Computed values

Calculations on tetragonal TaNbS₅ in I4mm with DFT (PBE) yield a density of 2.988 g/cc, a mean NN distance of 2.331 angstrom, a cell parameter a of 6.498 angstrom, a lattice parameter c of 11.43 angstrom and a mean S-site bond distance (CN = 2) of 2.351 angstrom.

With optB88-vdW, we obtain for hexagonal Zr₃W₂Si₃ in P6₃/mcm a calculated band gap of 0.00 eV.

With MACE-MPA-0 (machine-learned potential), we obtain for monoclinic Zr₃Nb₂O₁₀ in C2/m (remark: without LO-TO splitting) a top zone-centre optical mode of 588 1/cm.

Calculations on MgCd2ZnS4 in P3m1 (+1.6% uniaxial strain along [11-20], other dimensions held) with mBJ yield an electron effective mass of 0.32 m₀.

Calculations on zinc-blende aluminum monophosphide in F4̄3m with PBEsol+D3 yield a mean atomic volume of 20.5 Å³/atom.

Calculations on orthorhombic perovskite scandium orthoaluminate (uniaxially strained by -1.5% along [001]) with MACE-MPA-0 (machine-learned potential) yield a strain energy per atom of 1.959 meV per atom and a uniaxial stress (tension positive) of -4.360 GPa.

Calculations on Nb in Im-3m (at 8 GPa) with MEAM (force field) yield a mean atomic volume of 17.3 Å³/atom. In the lab, Nb (Im-3m) at ambient pressure shows a volume of 18.07 Å³/atom (diffraction).

With DFT (PBE), we obtain for tetragonal TiWO₅ in I4mm a lowest zone-center optical phonon frequency (negative if imaginary) of -175.7 1/cm.

With AM05, we obtain for half-Heusler MnPdSb in F4̄3m (FM) (remark: doubtful: it includes the strain energy of another functional's geometry) an E_form of -0.10 eV/atom.

With PET-OMAD-S (machine-learned potential), we obtain for orthorhombic Zr₂HfTaGe₄ in Pmmm (under biaxial strain of -1% in the (010) plane) a mean atomic volume of 17.7 Å³/atom.

With DFT (PBE), we obtain for HoV4Si8 in I4/mmm a mean atomic volume of 14.3 Å³/atom.

With DFT (PBEsol), we obtain for cubic Nb₂CN in Fd3̄m an E_form of -0.95 eV/atom.

With PET-OMAD-S (machine-learned potential), we obtain for orthorhombic ordered GaTe₀.₅S₀.₅ in Fmmm (under 1.5 GPa pressure) a mean atomic volume of 22.6 Å³/atom.

Calculations on AuCu3-type ScIn₃ in Pm3̄m (under biaxial strain of -1% in the (111) plane) with PET-OMat-S (machine-learned potential) yield a strain energy per atom of 1.262 meV per atom and a mean in-plane stress σ∥ (positive = tensile) of -0.883 GPa.

Calculations on monoclinic Zn₄TeSeS₂ in Cm with DFT (r2SCAN) yield an E_form of -0.79 eV/atom.

Calculations on cubic mercury difluoride with PBE+D3(BJ) yield a calculated smallest valence-to-conduction band gap at the same k-point of 0.828 eV.